HSEsol run on Al2Zn2Te5 [No. 4] finished: theoretical bandgap energy = 2.4 eV
HSE06 run on ScCuBaRaO3Te [No. 129] finished: theoretical bandgap energy = 2.1 eV
HSE06+D3 run on BaRb2OTe [No. 19] finished: theoretical bandgap energy = 2.9 eV
HSE06 run on SnZn11Te8Se4 [No. 1] finished: theoretical bandgap energy = 1.2 eV
r2SCAN+U+rVV10 run on Mo2Ta2Co6O17 [No. 155] finished: theoretical bandgap energy = 2.7 eV
evGW0 run on mercury(II) orthoborate [No. 167] finished: theoretical bandgap energy = 5.1 eV
HSE06 run on B7AsP6 [No. 146] finished: theoretical bandgap energy = 1.9 eV
HSE06 run on Sn4Se9 [No. 164] finished: theoretical bandgap energy = 0.0 eV
HSE06 run on CaBaTe2 [No. 166] finished: theoretical bandgap energy = 2.1 eV
HSE06 run on MgPrCsTe3 [No. 63] (remark: 4f levels left out) finished: theoretical bandgap energy = 2.3 eV
HSE06 run on Sr2NCl [R-3m] finished: theoretical bandgap energy = 2.9 eV
r2SCAN+rVV10 run on Bi4O7 [No. 2] finished: theoretical bandgap energy = 1.5 eV [expt.: band gap = 1.82 eV (powder, UV-vis diffuse reflectance)]
r2SCAN run on orthorhombic Y2W3O12 [Pbcn] finished: theoretical bandgap energy = 5.1 eV
r2SCAN run on UY2N3 [No. 71] finished: theoretical bandgap energy = 0.0 eV
HSE06 run on AlGaAg2O4 [No. 7] finished: theoretical bandgap energy = 2.2 eV
HSE06 run on β′-diarsenic tritelluride finished: theoretical bandgap energy = 0.7 eV [expt.: As2Te3 (amorphous): optical gap = 0.83 eV (298 K, Tauc gap)]